Computed values

Calculations on Zr6C5 in C2/m, monoclinic with phonons alone in r²SCAN, at 300 K yield an electron mean free path λ at 300 K (r2SCAN) of 11.2 nm. In the lab, LuCuS2 (Pnma) shows a volume of 20.06 Å³/atom (diffraction). With DFT (r2SCAN), we obtain for LuCuS2 in P3m1, trigonal an atomic volume of 19 Å3/atom. With DFT (r2SCAN), we obtain for La3Sb5O12 in I-43m an E_f of -2.4 eV per atom. Calculations on KInTe2 in I4/mcm, tetragonal with r²SCAN's bands fitted to HSE06's (with spin-orbit coupling) yield a HSE06+SOC band gap of the bands used of 1.58 eV. Calculations on the (10-1) Lu3CO2 surface in C2/c, monoclinic with DFT (r2SCAN) yield a surface energy of 1.3 J/m². Calculations on NaHf4N5 in Immm, orthorhombic with DFT (r2SCAN) yield a bulk modulus B of 230 GPa. Calculations on Cd3SeS2 in Fdd2, orthorhombic with AMSET without the carriers' screening of phonons (r²SCAN's bands fitted to HSE06's, with spin-orbit coupling) yield an n-type carrier mobility at 600 K computed with AMSET of 102 cm²/(V s), an AMSET-calculated power factor (PF) at 600 K, maximised over electron concentration of 3.6 μW/(cm K²), a Seebeck coefficient calculated with AMSET at 600 K and an electron concentration of 10¹⁹ cm⁻³ of -165 uV/K, a maximum n-type thermoelectric figure of merit at 600 K for an assumed κL of 0.18, an electron drift mobility along the second-best axis at T = 600 K from AMSET of 99 cm²/(V s) and an electron POP scattering rate at 600 K (undoped crystal) of 97.9 per ps. Calculations on TaBeB in P-6m2, hexagonal with Ziman's formula (on r²SCAN's electron-phonon coupling, with PBEsol's spin-orbit correction) yield a (1/ρ)(dρ/dT) of the phonon-limited resistivity at 300 K in r2SCAN with any SOC correction of 0.481 % per K.